DFT results

When LaGeNbSe$_{5}$ (No. 1) is calculated with r2SCAN+rVV10, the maximum local magnetic moment is 0.53 μ_B, the magnetisation μ$_{0M}$ is 0.00 T, the unsigned degree of spin polarisation at E$_{F}$ is 0.00 % and the min(E$_{non}$-FM) − E$_{FM}$ is -6 meV per magnetic atom.

We ran r²SCAN on MnCoB (No. 46) and found that its maximum local magnetic moment is 2.80 μ_B, its magnetisation μ$_{0M}$ is 1.71 T, its unsigned degree of spin polarisation at E$_{F}$ is 29 % and its min(E$_{non}$-FM) − E$_{FM}$ is 108 meV per magnetic atom.

When ScMoF$_{6}$ (No. 225) is calculated with r²SCAN, the maximum local magnetic moment is 1.71 μ_B, the magnetisation μ$_{0M}$ is 0.00 T and the min(E$_{non}$-FM) − E$_{FM}$ is -6 meV per magnetic atom.

We ran r²SCAN on B2 FeRh (Pm-3m) and found that its maximum local magnetic moment is 3.43 μ_B, its magnetisation μ$_{0M}$ is 1.92 T, its unsigned degree of spin polarisation at E$_{F}$ is 82 % and its min(E$_{non}$-FM) − E$_{FM}$ is 56 meV per magnetic atom. Measurements on it find an ordered moment of 3 μB (CsCl structure, for Fe, neutron scattering) and a saturation moment per atom of 1.85 μB (CsCl-type, polycrystal, 52.0 at.% Rh; high-temperature ferromagnetic phase, extrapolated to 0 K, magnetization).

We ran r²SCAN on Sc$_{6}$Co$_{8}$Ir$_{8}$Si$_{7}$ (No. 225) (remark: the magnetic order is undecided) and found that its maximum local magnetic moment is 1.04 μ_B, its magnetisation μ$_{0M}$ is 0.20 T, its unsigned degree of spin polarisation at E$_{F}$ is 14 % and its min(E$_{non}$-FM) − E$_{FM}$ is 0.0 meV per magnetic atom.

When Mn$_{2}$VTe$_{5}$ (No. 2) is calculated with r2SCAN+rVV10, the maximum local magnetic moment is 4.13 μ_B, the magnetisation μ$_{0M}$ is 0.49 T, the unsigned degree of spin polarisation at E$_{F}$ is 66 % and the min(E$_{non}$-FM) − E$_{FM}$ is 28 meV per magnetic atom.

When NaLaTaMoO6 (P21) is calculated with r²SCAN, the maximum local magnetic moment is 1.52 μ_B, the magnetisation μ$_{0M}$ is 0.00 T and the min(E$_{non}$-FM) − E$_{FM}$ is -53 meV per magnetic atom.

When iron vanadate (No. 109) is calculated with r2SCAN+U, the maximum local magnetic moment is 3.93 μ_B, the magnetisation μ$_{0M}$ is 0.00 T and the min(E$_{non}$-FM) − E$_{FM}$ is -71 meV per magnetic atom. In experiments on FeVO4 (P-1), the ordered moment is 4.51 μB (for Fe, the largest of three sites, along the ellipse's major axis, at 2 K, by neutron diffraction).

We ran r2SCAN+rVV10 on nickel monocarbide (No. 164) (remark: the magnetic order is undecided) and found that its maximum local magnetic moment is 0.86 μ_B, its magnetisation μ$_{0M}$ is 0.45 T, its unsigned degree of spin polarisation at E$_{F}$ is 71 % and its min(E$_{non}$-FM) − E$_{FM}$ is 0.0 meV per magnetic atom.

We ran r²SCAN on CoInSn$_{2}$ (No. 129) (remark: the magnetic order is undecided) and found that its maximum local magnetic moment is 0.44 μ_B, its magnetisation μ$_{0M}$ is 0.00 T, its unsigned degree of spin polarisation at E$_{F}$ is 0.00 % and its min(E$_{non}$-FM) − E$_{FM}$ is -2 meV per magnetic atom.

When Fe$_{3}$TiO$_{6}$ (No. 12) is calculated with r2SCAN+U, the maximum local magnetic moment is 3.92 μ_B, the magnetisation μ$_{0M}$ is 0.00 T and the min(E$_{non}$-FM) − E$_{FM}$ is -11 meV per magnetic atom.

When CoGa$_{2}$Al (No. 63) is calculated with r²SCAN, the maximum local magnetic moment is 0.65 μ_B, the magnetisation μ$_{0M}$ is 0.00 T, the unsigned degree of spin polarisation at E$_{F}$ is 0.00 % and the min(E$_{non}$-FM) − E$_{FM}$ is -9 meV per magnetic atom.